Stillinger-Weber (force field) run on hexagonal cadmium(II) telluride in P6₃mc, #186 (remark: without LO-TO splitting) finished: highest Γ-point phonon frequency = 204 cm⁻¹; vs lab value: CdTe (F-43m): highest zone-centre phonon = 141 cm⁻¹ (Raman scattering)
PBE0@PBE run on RuS₂ (ruthenium(IV) sulfide) in Pnnm, #58 finished: calculated lowest direct band-gap energy E_dir = 2.795 eV; vs lab value: RuS2 (Pa-3): smallest direct gap = 1.85 eV
PBE run on Ni₄GeSi in C2/m, #12, at the lattice parameters of Pt₄GeSi finished: mean density of states in a window of roughly ±0.2 eV centred on E_F = 0.608 states/eV per atom
PBE run on InGa₄AsSb₄ in R3m, #160, (112̄0)-plane biaxial strain: +0.5% finished: lattice constant a = 4.405 Å, length of lattice vector c = 54.18 Å, density = 5.250 g/cc, mean NN distance = 2.660 Å, shortest bond length from Ga to its first coordination sphere = 2.506 Å, distance from Ga to its farthest first-shell neighbor = 2.704 Å
r2SCAN run on orthorhombic disilver sulfate, -3% (100) biaxial strain, out-of-plane dimension fixed finished: m_e* = 0.47 m_0
PBE run on In₃NPAs in P3m1, #156 finished: mean density of states in a window of roughly ±0.2 eV centred on E_F = 0.127 states/eV per atom
LAK run on ZrTi₂Cd₂Sn₂ in Fmmm, #69 (remark: doubtful: it includes the strain energy of another functional's geometry) finished: heat of formation = -0.05 eV per atom
PBEsol run on Mg2PBr in P-6m2 finished: elastic constant C13 = 23.26 GPa, elastic constant C33 = 121.3 GPa, elastic constant C44 = 23.09 GPa, ν_H = 0.368
MACE-MPA-0 (machine-learned potential) run on Sc₄InN₅ in R3̄m, #166 finished: lowest zone-centre optic mode frequency (negative when imaginary) = 88.87 cm⁻¹
PBE run on Ga₄P₃N in Cm, #8, (010)-plane biaxial strain: -1.2% finished: E(ε) − E(0) = 3.250 meV/atom, mean in-plane stress σ_∥ (positive = tensile) = -2.359 GPa
PBE run on Al₂O₃ (aluminum(III) oxide) in R3̄, #148 finished: mean atomic volume = 9.2 Å³ per atom; vs lab value: Al2O3 (R-3c): volume = 8.48 Å³/atom (diffraction)
LDA run on c-boron nitride finished: static dielectric constant ε_0 = 6.7; vs lab value: static permittivity = 7.1 (300 K, infrared reflectivity)